{"compound": "Cu2ZnGa2S5", "space_group": "No. 8", "method": "MACE-MPA-0 (machine-learned potential)", "energy of formation [eV/atom]": -0.62}
{"compound": "Sr2NiCu", "space_group": "R3m", "system": "neutral Ni vacancy, 28-atom cell, from the pure elements", "method": "GGA-PBEsol", "defect formation energy [eV]": 0.40}
{"compound": "In5GaP4As2", "space_group": "No. 115", "system": "V_As (q = 0) defect, 24-atom supercell, referenced to the pure elements", "method": "GGA-PBEsol", "defect formation energy [eV]": 2.08}
{"compound": "WCuAl", "space_group": "P3112", "method": "EAM (force field)", "shear modulus (Hill average) [GPa]": 31.23, "Young's modulus (Hill average) [GPa]": 86.39, "elastic constant C11 [GPa]": 175.8, "elastic constant C12 [GPa]": 96.40, "elastic constant C13 [GPa]": 84.78, "elastic constant C33 [GPa]": 230.1}
{"compound": "Ru3Co4Ge2Si2", "space_group": "No. 156", "system": "Pt_Ru defect (7-fold site), substitution level 1/9", "method": "vdW-DF2", "remark": "doubtful", "net spin moment of the cell [μB]": 3.26}
{"compound": "SiGe", "space_group": "Cm", "system": "(010) surface, 7.9 Å film, hydrogen-capped", "method": "r²SCAN", "distance between the film's outermost nuclei other than H [Å]": 5.883, "shortest distance between two atoms other than H [Å]": 2.340}
{"compound": "Cd3O2S", "space_group": "Cc", "system": "(010) surface, 17.0 Å film", "method": "HSE", "surface energy [J/m2]": 0.52}
{"compound": "Mg2WPd9", "space_group": "No. 123", "system": "Pd_W (q = 0) defect, 48-atom simulation cell", "method": "r2SCAN-L", "density of states within about 0.4 eV of the Fermi level [states/eV per atom]": 0.786}
{"compound": "Hf2BiSb5", "space_group": "No. 8", "method": "r²SCAN", "mean distance from Bi to its 3 nearest neighbours [Å]": 3.069, "mean distance from Sb to its 3 nearest neighbours [Å]": 2.992}
{"compound": "TiV2 (10-10) surface", "space_group": "No. 194", "system": "thickness t = 4.3 Å", "method": "SOGGA", "remark": "doubtful: it includes the strain energy of another functional's geometry", "surface energy [J/m2]": 2.39}
{"compound": "Sc8C2N3", "space_group": "No. 12", "method": "GGA-PBEsol", "energy of formation [eV/atom]": -1.20}
{"compound": "CsCl2 (010) surface", "space_group": "No. 12", "system": "thickness t = 9.4 Å", "method": "PET-OMat-S (machine-learned potential)", "surface energy [J/m2]": 0.18}
{"compound": "TaWCr2 (110) surface", "space_group": "No. 225", "system": "thickness t = 8.6 Å", "method": "r²SCAN", "calculated band gap [eV]": 0.00}
{"compound": "ScNiC2 (100) surface", "space_group": "No. 129", "system": "thickness t = 8.3 Å", "method": "HSE", "calculated band gap [eV]": 0.00}
{"compound": "Ni8Cu", "space_group": "No. 139", "system": "V_Ni (q = 0) defect (next to 1 Cu and 11 Ni), 27-atom simulation cell", "method": "r2SCAN+rVV10", "density of states within about 0.4 eV of the Fermi level [states/eV per atom]": 1.112, "spin polarisation near the Fermi level [%]": -72.96, "net spin moment of the cell [μB]": 16.86, "largest spin moment on one atom [μB]": 0.821}
{"compound": "Hf3TiS2Se6", "space_group": "C2", "system": "sheet, 1 layer", "method": "vdW-DF-C09", "ionization energy [eV]": 5.76}
{"compound": "IrPtGe4", "system": "(110) surface slab, thickness ≈ 8 Å, Pd substituted for the outermost Ir", "method": "HSE", "density of states within about 0.2 eV of the Fermi level [states/eV per atom]": 0.324}
{"compound": "SnS2", "space_group": "I-42d", "system": "(110) surface, 8.1 Å film", "method": "sX-LDA", "remark": "doubtful: it includes the strain energy of another functional's geometry", "surface energy [J/m2]": 0.69}
{"compound": "BaCuSi", "space_group": "P213", "system": "Sr substituting for Ba, 1 in 8", "method": "r²SCAN", "lattice constant a [Å]": 6.597, "mean distance from the doped site to its 20 nearest neighbours [Å]": 3.683, "change in volume per atom [%]": -0.942}
{"compound": "MnFeAl (100) surface", "space_group": "No. 129", "system": "thickness t = 7.0 Å", "method": "GGA-PBEsol", "surface energy [J/m2]": 2.70}
{"compound": "YInSe2", "space_group": "R3m", "method": "GGA-PBEsol", "elastic constant C44 [GPa]": 20.07, "Poisson's ratio (Hill average)": 0.282, "longitudinal speed of sound in a polycrystal [km/s]": 3.559, "transverse speed of sound in a polycrystal [km/s]": 1.962, "elastic Debye temperature [K]": 216.1}
{"compound": "Pb4CdTe5", "space_group": "C2/m", "system": "(100) surface, 15.4 Å film", "method": "HISS", "electron affinity [eV]": 3.88}
{"compound": "Y2SnS", "space_group": "I41/amd", "method": "PET-OMAD-S (machine-learned potential)", "bulk modulus [GPa]": 69}
{"compound": "Hf2STe3", "space_group": "Pm", "system": "P substituting for Te (site 2 of 3), 1 in 12", "method": "HSE06+D3(BJ)", "substitution energy [eV]": 1.05}
{"compound": "Co3AgCu3", "space_group": "No. 160", "method": "PET-OMat-S (machine-learned potential)", "bulk modulus [GPa]": 150}
{"compound": "NaMnO4 (sodium permanganate)", "space_group": "No. 14", "system": "V_Mn (q = 0) defect, 24-atom simulation cell", "method": "SCAN+rVV10", "remark": "doubtful: the moment doesn't fit the electron count, so bands are partly filled on this k-mesh", "net spin moment of the cell [μB]": 4.578, "largest spin moment on one atom [μB]": 0.797}
{"compound": "Ba2Si3O8 (dibarium trisilicate)", "space_group": "No. 14", "system": "(001) facet, thickness t = 13.9 Å", "method": "HSE", "electron affinity [eV]": 1.92}
{"compound": "zinc-blende InAs", "space_group": "F-43m", "system": "C substituting for As, 1 in 16", "method": "r²SCAN", "remark": "doubtful", "substitution energy [eV]": 3.30}
{"compound": "β-zinc diphosphide", "system": "Hg_Zn defect (site 2 of 2), substitution level 1/16", "method": "revPBE0", "remark": "doubtful: the cell isn't fully relaxed", "calculated widest gap near the Fermi level [eV]": 2.136, "calculated gap between filled and empty levels [eV]": 2.136, "measured": "undoped ZnP2 (P21/c): band gap = 1.6 eV (a direct gap, at an unstated temperature, from exciton absorption spectra)"}
{"compound": "Pd2ZnIn", "space_group": "No. 123", "method": "GGA-PBEsol", "density of states within about 0.4 eV of the Fermi level [states/eV per atom]": 0.382}
{"compound": "ordered Zr0.5Ti0.5B2 (11-20) surface", "space_group": "No. 191", "system": "thickness t = 7.7 Å", "method": "r²SCAN", "work function [eV]": 4.21}
{"compound": "AuInSn", "space_group": "F-43m", "system": "neutral In-on-Au antisite, 24-atom cell", "method": "r²SCAN", "remark": "doubtful", "density of states within about 0.4 eV of the Fermi level [states/eV per atom]": 0.348}